Computed values

Within r²SCAN, a thin (001)-oriented layer of Sr2Sn (thickness ≈ 10 Å, Ba substituted for the outermost Sr) is found to have a calculated band gap of 0.3 eV. Nb6RuPd (Pm-3, #200) was studied in GGA-PBEsol, where its calculated band gap equals 0.0 eV. Within DFT-LDA, the (110) face of Cu2HgGeSe2Te2 (Fmm2, #42) (6.0 Å slab) is found to have a calculated band gap of 0.6 eV. Within WC, tetragonal PbTiO3 is found to have a calculated band gap of 1.6 eV. Within HSE, NaAgN2O4 (Fdd2, #43) is found to have a calculated band gap of 3.7 eV. Within r2SCAN50, BiInS3 (Cm, #8) is found to have a calculated band gap of 3.5 eV. Experiment gives BiInS3 (Pnma) a band gap of 1.3 eV (film, 500 nm, optical absorption). The (100) face of BaMgBiF (P4/nmm, #129) (11.6 Å slab) was studied in HSE, where its calculated band gap equals 1.2 eV. Experiment gives bulk BaMgBiF (LaOAgS-type (1111) tetragonal, P4/nmm) a band gap of 0.9 eV (powder, diffuse reflectance). The (100) face of TiNb2Mo3 (Cmm2, #35) (9.5 Å slab) was studied in HSE03, where its calculated band gap equals 0.0 eV. A (001) film of Pt6Ni2Al (about 8 Å thick (on the ordered crystal's own axes), with Rh for the outermost Pt) was studied in HSE, where its calculated band gap equals 0.0 eV. TiSiO4 (I41md) was studied in GW (G₀W₀@HSE06), where its calculated band gap equals 3.8 eV. Within GGA-PBEsol, the (100) surface of SrAgGe3 (I4mm) (9.1 Å film) is found to have a calculated band gap of 0.0 eV. Within HISS, the (001) face of NbMn4P2 (P4_2/mnm, #136) (5.4 Å slab) is found to have a calculated band gap of 0.0 eV. The (100) face of HfTi2Si2 (P4/mbm, #127) (10.3 Å slab) was studied in HSE12s, where its calculated band gap equals 0.0 eV. Within LDA+SOC, a sheet of Hf3S3Se2Te (R3) (2 layers) is found to have a calculated band gap of 0.2 eV. Within SOGGA, CuAl2Se4 (I-42m, #121) is found to have a calculated band gap of 0.0 eV. Within HSE, HfCu2Si2 (I4/mmm, #139) is found to have a calculated band gap of 0.0 eV. TaCoNiSi3 (R3m, #160) was studied in HSE, where its calculated band gap equals 0.2 eV. Within HSE, the (100) face of MgMnSi (P4/nmm, #129) (9.5 Å slab) is found to have a calculated band gap of 0.0 eV. Within HSE, the (10-10) surface of TiTa6Nb2 (P-3m1) (8.0 Å film) is found to have a calculated band gap of 0.0 eV. Within HSE, the (110) face of Sc2RuCo (P4/mmm, #123) (8.8 Å slab) is found to have a calculated band gap of 0.0 eV. The (110) surface of CuAu5Sn4 (I4) (17.8 Å film) was studied in BLYP, where its calculated band gap equals 0.0 eV. The (0001) face of Pt3Zn2 (R-3m, #166) (10.6 Å slab) was studied in GGA-PBEsol, where its calculated band gap equals 0.0 eV. Within GGA-PBEsol, Pt2CoNi3Cu6 (Cm, #8) is found to have a calculated band gap of 0.0 eV. Within HISS, the (100) face of SrMg2InSn (I4mm, #107) (7.0 Å slab) is found to have a calculated band gap of 0.0 eV. The (101) surface of Au2In (I4/mcm) (13.6 Å film) was studied in GAM, where its calculated band gap equals 0.0 eV. A thin (110)-oriented layer of MgF2 (around 10 Å in thickness) was studied in HISS, where its calculated band gap equals 9.3 eV. Within HSE, the (100) face of NbNiSi (P4/nmm, #129) (7.1 Å slab) is found to have a calculated band gap of 0.0 eV. Within r2SCAN+D3(BJ), AlAsSiS (P3m1, #156) is found to have a calculated band gap of 1.4 eV. Within GGA-PBEsol, CsTl2NbTe4 (I-42m) is found to have a calculated band gap of 1.3 eV. The (10-10) face of Pd5Zn (P-62m, #189) (12.3 Å slab) was studied in GGA-PBEsol, where its calculated band gap equals 0.0 eV. Within rVV10, the (101) face of Mg2Au3Bi (P4/mmm, #123) (15.8 Å slab) is found to have a calculated band gap of 0.0 eV. A thin (10-10)-oriented layer of ScAuSn (ca. 8 Å thick, in the ordered crystal's own setting) was studied in HSE, where its calculated band gap equals 0.0 eV.